Calculated properties

With PBEsol, harmonic, we obtain for Rb₂TiTaTe₆ (P3̄m1) a lowest optical phonon at Γ (negative if imaginary) by PBEsol of -40 cm⁻¹, a highest phonon at Γ without the LO shift by PBEsol of 236 cm⁻¹, a lowest phonon among the waves that double the cell (negative if imaginary) by PBEsol of -36 cm⁻¹, a most imaginary phonon (negative, or 0 if there is none) by PBEsol of -40 cm⁻¹ and a top of the phonon spectrum by PBEsol of 236 cm⁻¹.

Calculations on Zr₅Sb₃ (P6₃/mcm) with PBEsol, harmonic yield a lowest optical phonon at Γ (negative if imaginary) by PBEsol of 43 cm⁻¹, a highest phonon at Γ without the LO shift by PBEsol of 274 cm⁻¹, a lowest phonon among the waves that double the cell (negative if imaginary) by PBEsol of -46 cm⁻¹, a most imaginary phonon (negative, or 0 if there is none) by PBEsol of -46 cm⁻¹ and a top of the phonon spectrum by PBEsol of 274 cm⁻¹.

Calculations on Pb(OH)2 (Fdd2) with PBEsol, harmonic yield a lowest optical phonon at Γ (negative if imaginary) by PBEsol of 53 cm⁻¹, a highest phonon at Γ without the LO shift by PBEsol of 3224 cm⁻¹, a lowest phonon among the waves that double the cell (negative if imaginary) by PBEsol of 21 cm⁻¹, a top of the phonon spectrum by PBEsol of 3245 cm⁻¹, a mean phonon frequency by PBEsol of 773 cm⁻¹ and a ratio of the lowest phonon gap's upper edge to its lower (1 if there is no gap) by PBEsol of 1.28.

With PBEsol, harmonic, we obtain for Ba3Bi2 (P-3m1) a lowest optical phonon at Γ (negative if imaginary) by PBEsol of 49 cm⁻¹, a highest phonon at Γ without the LO shift by PBEsol of 96 cm⁻¹, a lowest phonon among the waves that double the cell (negative if imaginary) by PBEsol of 24 cm⁻¹, a most imaginary phonon (negative, or 0 if there is none) by PBEsol of 0 cm⁻¹, a top of the phonon spectrum by PBEsol of 104 cm⁻¹ and a mean phonon frequency by PBEsol of 65 cm⁻¹.

With PBEsol, harmonic, we obtain for BaAu₂Se₂ (I4₁/amd) a lowest optical phonon at Γ (negative if imaginary) by PBEsol of 19 cm⁻¹, a highest phonon at Γ without the LO shift by PBEsol of 243 cm⁻¹, a lowest phonon among the waves that double the cell (negative if imaginary) by PBEsol of -11 cm⁻¹, a most imaginary phonon (negative, or 0 if there is none) by PBEsol of -11 cm⁻¹ and a top of the phonon spectrum by PBEsol of 251 cm⁻¹.

With PBEsol, harmonic, we obtain for Ba₂ZrTiO₆ (Fm3̄m) (element: Ti) a lowest optical phonon at Γ (negative if imaginary) by PBEsol of 110 cm⁻¹, a highest phonon at Γ without the LO shift by PBEsol of 778 cm⁻¹, a lowest phonon among the waves that double the cell (negative if imaginary) by PBEsol of 89 cm⁻¹, a most imaginary phonon (negative, or 0 if there is none) by PBEsol of 0 cm⁻¹, a top of the phonon spectrum by PBEsol of 778 cm⁻¹ and a mean phonon frequency by PBEsol of 290 cm⁻¹.

With PBEsol, harmonic, we obtain for YUAs₂ (R3̄m) a lowest optical phonon at Γ (negative if imaginary) by PBEsol of 123 cm⁻¹, a highest phonon at Γ without the LO shift by PBEsol of 213 cm⁻¹, a lowest phonon among the waves that double the cell (negative if imaginary) by PBEsol of 62 cm⁻¹, a most imaginary phonon (negative, or 0 if there is none) by PBEsol of 0 cm⁻¹, a top of the phonon spectrum by PBEsol of 213 cm⁻¹ and a mean phonon frequency by PBEsol of 149 cm⁻¹.

Calculations on MgAlF₅ (Immm) with PBEsol, harmonic yield a lowest optical phonon at Γ (negative if imaginary) by PBEsol of 56 cm⁻¹, a highest phonon at Γ without the LO shift by PBEsol of 745 cm⁻¹, a lowest phonon among the waves that double the cell (negative if imaginary) by PBEsol of -71 cm⁻¹, a most imaginary phonon (negative, or 0 if there is none) by PBEsol of -71 cm⁻¹ and a top of the phonon spectrum by PBEsol of 830 cm⁻¹.

With PBEsol, harmonic, we obtain for Cu2AuAl (P4/nmm) a lowest optical phonon at Γ (negative if imaginary) by PBEsol of -46 cm⁻¹, a highest phonon at Γ without the LO shift by PBEsol of 298 cm⁻¹, a lowest phonon among the waves that double the cell (negative if imaginary) by PBEsol of -27 cm⁻¹, a most imaginary phonon (negative, or 0 if there is none) by PBEsol of -46 cm⁻¹ and a top of the phonon spectrum by PBEsol of 298 cm⁻¹.

Calculations on DyRh4In3 (Im-3m) with PBEsol, harmonic yield a lowest optical phonon at Γ (negative if imaginary) by PBEsol of 72 cm⁻¹, a highest phonon at Γ without the LO shift by PBEsol of 197 cm⁻¹, a lowest phonon among the waves that double the cell (negative if imaginary) by PBEsol of 64 cm⁻¹, a most imaginary phonon (negative, or 0 if there is none) by PBEsol of 0 cm⁻¹, a top of the phonon spectrum by PBEsol of 197 cm⁻¹ and a mean phonon frequency by PBEsol of 134 cm⁻¹.

With PBEsol, harmonic, we obtain for CsOH·2H2O (P4mm) a lowest optical phonon at Γ (negative if imaginary) by PBEsol of 84 cm⁻¹, a highest phonon at Γ without the LO shift by PBEsol of 3697 cm⁻¹, a lowest phonon among the waves that double the cell (negative if imaginary) by PBEsol of 40 cm⁻¹, a most imaginary phonon (negative, or 0 if there is none) by PBEsol of 0 cm⁻¹, a top of the phonon spectrum by PBEsol of 3698 cm⁻¹ and a mean phonon frequency by PBEsol of 1010 cm⁻¹.

With PBEsol, harmonic, we obtain for LiTl₂AgTe₂ (P4̄m2) a lowest optical phonon at Γ (negative if imaginary) by PBEsol of 30 cm⁻¹, a highest phonon at Γ without the LO shift by PBEsol of 277 cm⁻¹, a lowest phonon among the waves that double the cell (negative if imaginary) by PBEsol of -6 cm⁻¹ and a top of the phonon spectrum by PBEsol of 283 cm⁻¹.

Calculations on potassium thioantimonate (I4̄3m) with PBEsol, harmonic yield a lowest optical phonon at Γ (negative if imaginary) by PBEsol of 63 cm⁻¹, a highest phonon at Γ without the LO shift by PBEsol of 350 cm⁻¹, a lowest phonon among the waves that double the cell (negative if imaginary) by PBEsol of -38 cm⁻¹, a most imaginary phonon (negative, or 0 if there is none) by PBEsol of -38 cm⁻¹ and a top of the phonon spectrum by PBEsol of 369 cm⁻¹. Experiment gives K3SbS4 (Cmc21) a highest zone-centre phonon of 390 cm⁻¹ (powder, Raman).

Calculations on RbNa₂ScF₆ (R3c) with PBEsol, harmonic yield a lowest optical phonon at Γ (negative if imaginary) by PBEsol of 32 cm⁻¹, a highest phonon at Γ without the LO shift by PBEsol of 564 cm⁻¹, a lowest phonon among the waves that double the cell (negative if imaginary) by PBEsol of 40 cm⁻¹, a most imaginary phonon (negative, or 0 if there is none) by PBEsol of 0 cm⁻¹, a top of the phonon spectrum by PBEsol of 564 cm⁻¹ and a mean phonon frequency by PBEsol of 217 cm⁻¹.

With PBEsol, harmonic, we obtain for sodium beryllate (Ibam) a lowest optical phonon at Γ (negative if imaginary) by PBEsol of 150 cm⁻¹, a highest phonon at Γ without the LO shift by PBEsol of 872 cm⁻¹, a lowest phonon among the waves that double the cell (negative if imaginary) by PBEsol of 91 cm⁻¹, a most imaginary phonon (negative, or 0 if there is none) by PBEsol of 0 cm⁻¹, a top of the phonon spectrum by PBEsol of 883 cm⁻¹ and a mean phonon frequency by PBEsol of 375 cm⁻¹.

Calculations on CaLu₂O₂F₄ (P3̄m1) with PBEsol, harmonic yield a lowest optical phonon at Γ (negative if imaginary) by PBEsol of 95 cm⁻¹, a highest phonon at Γ without the LO shift by PBEsol of 535 cm⁻¹, a lowest phonon among the waves that double the cell (negative if imaginary) by PBEsol of 41 cm⁻¹, a most imaginary phonon (negative, or 0 if there is none) by PBEsol of 0 cm⁻¹, a top of the phonon spectrum by PBEsol of 573 cm⁻¹ and a mean phonon frequency by PBEsol of 276 cm⁻¹.